DFT results

Crystal & Symmetry & System & experiment & Functional & Volume [Å³ per atom] \\
\hline
CaPbHfTiO6 & I-4 & -2% biaxial strain in the (110) plane & - & GGA-PBE & 13 \\
ferroelectric LiTaO3 & R3c & - & volume = 10.56 Å³/atom (diffraction) & GGA-PBEsol & 10 \\
MgZn4O5 & Cm, #8 & -2% biaxial strain parallel to (100) & - & SevenNet-l3i5 (machine-learned potential) & 12 \\
Cd2HgZnS4 & P3m1, #156 & -1% axial strain in the [11-20] direction & - & GGA-PBE & 25 \\
spinel FeCr2S4 & - & 5 GPa & FeCr2S4 (Fd-3m) at ambient pressure: volume = 17.83 Å³/atom (diffraction) & GGA-PBE & 16 \\
W2S3Se & P3m1, #156 & +1% axial strain in the [11-20] direction & - & GFN1-xTB (tight binding) & 18 \\
Au2BiSbTe4 & Cc, #9 & - & - & GGA-PBE & 31 \\
Ta5P6 & P63/mcm, #193 & +0.75% biaxial strain parallel to (10-10) & - & GGA-PBEsol & 16 \\
AlWN2 & P-3m1, #164 & - & - & PET-OMat-S (machine-learned potential) & 9 \\
SrI2 & Fm-3m & - & SrI2 (Pbca): volume = 41.18 Å³/atom (diffraction) & GGA-PBE & 43 \\
K3BiCl6 & Fm-3m, #225 & - & - & GGA-PBEsol & 35 \\
LiAg7 & Fm-3m, #225 & +0.8% axial strain in the [110] direction & - & LDA & 16 \\